Benchmark for K7TaAs4 (Pmn21)

Band gap. Calculations give 1.63 eV with r²SCAN+rVV10, 1.59 eV with r2SCAN, 1.88 eV with HSE06 and 1.79 eV with HSEsol. In the lab it is 1.8 eV.

Volume. Calculations give 32.45 Å³/atom with r2SCAN, 31.58 Å³/atom with r²SCAN+rVV10 and 31.69 Å³/atom with HSEsol. Measurements give 32.23 Å³/atom (diffraction).